- r-boron nitride (No. 160): rVV10 shear modulus (Hill average) 94.13 GPa, Young's modulus (Hill average) 230.2 GPa, elastic constant C11 872.4 GPa, elastic constant C12 188.7 GPa, elastic constant C13 -0.94 GPa; vs experiment: BN (phase not stated): Young's modulus 83 GPa (ceramic, hot pressed, about 5% porosity); BN (zincblende, F-43m): shear modulus 410 GPa (ceramic, resonance ultrasound spectroscopy with micromechanics correction)
- W2Mo2Ge3Si5 (No. 6): PET-MAD-S 1.6 (machine-learned potential) shear modulus (Hill average) 159.2 GPa, Young's modulus (Hill average) 371.4 GPa, Poisson's ratio (Hill average) 0.166, longitudinal speed of sound in a polycrystal 6.608 km/s, transverse speed of sound in a polycrystal 4.181 km/s, elastic Debye temperature 568.9 K
- wurtzite gallium arsenide: PBE shear modulus (Hill average) 38.65 GPa, Young's modulus (Hill average) 95.70 GPa, elastic constant C11 118.3 GPa, elastic constant C12 39.60 GPa, elastic constant C13 24.31 GPa, elastic constant C33 135.0 GPa; vs experiment: GaAs (F-43m): Young's modulus 119 GPa (single crystal); GaAs (phase not stated): shear modulus 46.6 GPa (isotropic average)
- CaTiMoO6 (No. 149): PET-MAD-S 1.6 (machine-learned potential) shear modulus (Hill average) 49.94 GPa, Young's modulus (Hill average) 130.2 GPa, elastic constant C11 252.1 GPa, elastic constant C12 128.5 GPa, elastic constant C13 62.65 GPa, elastic constant C33 108.7 GPa
- Hf2VC3 (I4/mmm): PET-OMat-S (machine-learned potential) shear modulus (Hill average) 171.4 GPa, Young's modulus (Hill average) 415.7 GPa, elastic constant C11 463.9 GPa, elastic constant C12 151.8 GPa, elastic constant C13 104.3 GPa, elastic constant C33 518.9 GPa
- CoPtPdZn (Pmm2): SevenNet-l3i5 (machine-learned potential) shear modulus (Hill average) 38.31 GPa, Young's modulus (Hill average) 105.2 GPa, Poisson's ratio (Hill average) 0.373, longitudinal speed of sound in a polycrystal 3.908 km/s, transverse speed of sound in a polycrystal 1.758 km/s, elastic Debye temperature 243.4 K
- hexagonal cadmium telluride: PBEsol shear modulus (Hill average) 13.80 GPa, Young's modulus (Hill average) 37.31 GPa, elastic constant C11 61.15 GPa, elastic constant C12 35.11 GPa, elastic constant C13 28.27 GPa; vs experiment: CdTe (F-43m): shear modulus 14.2 GPa, Young's modulus 38 GPa (polycrystal, 298 K)
- TiO2 (P42/mnm), on the lattice of SnO2: PET-MAD-S 1.6 (machine-learned potential) shear modulus (Hill average) 87.52 GPa, Young's modulus (Hill average) 209.3 GPa, elastic constant C11 170.4 GPa, elastic constant C12 41.78 GPa, elastic constant C13 100.3 GPa, elastic constant C33 282.5 GPa; vs experiment: unstrained TiO2 (rutile, P42/mnm): shear modulus 115 GPa; unstrained TiO2 (tetragonal): Young's modulus 280 GPa
- Ga3As2Sb (No. 119): r²SCAN shear modulus (Hill average) 41.90 GPa, Young's modulus (Hill average) 103.8 GPa, elastic constant C11 129.4 GPa, elastic constant C12 22.79 GPa, elastic constant C13 46.37 GPa
- Sc2F3Br3 (No. 146): PBE+D3(BJ) shear modulus (Hill average) 7.94 GPa, Young's modulus (Hill average) 21.22 GPa, elastic constant C11 74.05 GPa, elastic constant C12 34.62 GPa, elastic constant C13 4.36 GPa
- Sr2Mg3As2O2 (I4/mmm): MACE-MPA-0 (machine-learned potential) shear modulus (Hill average) 47.90 GPa, Young's modulus (Hill average) 116.2 GPa, elastic constant C11 147.3 GPa, elastic constant C12 51.80 GPa, elastic constant C13 31.97 GPa, elastic constant C33 99.51 GPa
- TiNbInC (No. 186): SevenNet-0 (machine-learned potential) shear modulus (Hill average) 47.71 GPa, Young's modulus (Hill average) 127.9 GPa, elastic constant C11 192.1 GPa, elastic constant C12 95.28 GPa, elastic constant C13 103.9 GPa, elastic constant C33 215.8 GPa
- PbAl2HfO6 (No. 123): MACE-MPA-0+D3(BJ) (machine-learned potential) shear modulus (Hill average) 110.3 GPa, Young's modulus (Hill average) 274.2 GPa, elastic constant C11 299.2 GPa, elastic constant C12 140.2 GPa, elastic constant C13 108.0 GPa, elastic constant C33 290.6 GPa
- CoCu (R-3m): MEAM (force field) shear modulus (Hill average) 67.04 GPa, Young's modulus (Hill average) 180.6 GPa, energy relative to the P-6m2 structure -0.76 meV/atom, Poisson's ratio (Hill average) 0.347, longitudinal speed of sound in a polycrystal 5.719 km/s, transverse speed of sound in a polycrystal 2.766 km/s
- InN (P63/mmc): PBEsol shear modulus (Hill average) 41.27 GPa, Young's modulus (Hill average) 114.3 GPa, energy relative to the wurtzite structure 337.4 meV/atom, Poisson's ratio (Hill average) 0.385
- zinc blende ZnS (No. 216): Stillinger-Weber (force field) shear modulus (Hill average) 21.84 GPa, Young's modulus (Hill average) 60.00 GPa, elastic constant C11 104.6 GPa, elastic constant C12 66.19 GPa, elastic constant C44 23.82 GPa, Poisson's ratio (Hill average) 0.373; vs experiment: shear modulus 31.5 GPa (sphalerite, 298 K), Young's modulus 74.5 GPa (zinc blende), C11 100 GPa (sphalerite, single crystal, 298 K), C12 65 GPa (sphalerite, single crystal, 298 K), C44 46.13 GPa (cubic, single crystal, 298 K, constant E), Poisson's ratio 0.32 (polycrystal, 298 K, multispectral grade, vapor deposited)
- In2YAlN4 (Pm): PET-OMAD-S (machine-learned potential) shear modulus (Hill average) 48.64 GPa, Young's modulus (Hill average) 130.5 GPa, Poisson's ratio (Hill average) 0.341, longitudinal speed of sound in a polycrystal 5.940 km/s, transverse speed of sound in a polycrystal 2.916 km/s, elastic Debye temperature 399.2 K
- defect chalcopyrite cadmium thiogallate (No. 82): r²SCAN shear modulus (Hill average) 23.23 GPa, Young's modulus (Hill average) 59.16 GPa, elastic constant C11 63.46 GPa, elastic constant C12 28.66 GPa, elastic constant C13 36.78 GPa
- TlNb4O5F (P4/mmm): SevenNet-l3i5 (machine-learned potential) shear modulus (Hill average) 60.34 GPa, Young's modulus (Hill average) 154.6 GPa, elastic constant C11 351.9 GPa, elastic constant C12 76.00 GPa, elastic constant C13 38.13 GPa, elastic constant C33 150.4 GPa
- NaV2S4 (P2/m): MACE-MPA-0 (machine-learned potential) shear modulus (Hill average) 19.19 GPa, Young's modulus (Hill average) 48.75 GPa, Poisson's ratio (Hill average) 0.270, longitudinal speed of sound in a polycrystal 4.402 km/s, transverse speed of sound in a polycrystal 2.471 km/s, elastic Debye temperature 306.2 K
- In3BN4 (No. 36): PET-OMat-S+D3(BJ) (machine-learned potential) shear modulus (Hill average) 71.25 GPa, Young's modulus (Hill average) 184.4 GPa, Poisson's ratio (Hill average) 0.294, longitudinal speed of sound in a polycrystal 5.965 km/s, transverse speed of sound in a polycrystal 3.219 km/s, elastic Debye temperature 462.0 K
- Ga2AlN3 (P3m1): PBEsol shear modulus (Hill average) 110.2 GPa, Young's modulus (Hill average) 277.8 GPa, elastic constant C11 375.6 GPa, elastic constant C12 118.3 GPa, elastic constant C13 85.00 GPa
- Ba2SrZr3O9 (No. 25): MACE-MPA-0 (machine-learned potential) shear modulus (Hill average) 78.69 GPa, Young's modulus (Hill average) 200.0 GPa, Poisson's ratio (Hill average) 0.271, longitudinal speed of sound in a polycrystal 6.644 km/s, transverse speed of sound in a polycrystal 3.726 km/s, elastic Debye temperature 498.0 K
- anti-Ruddlesden-Popper Sr4Sb2O (I4/mmm): PBE shear modulus (Hill average) 27.65 GPa, Young's modulus (Hill average) 67.81 GPa, elastic constant C11 85.87 GPa, elastic constant C12 19.73 GPa, elastic constant C13 22.22 GPa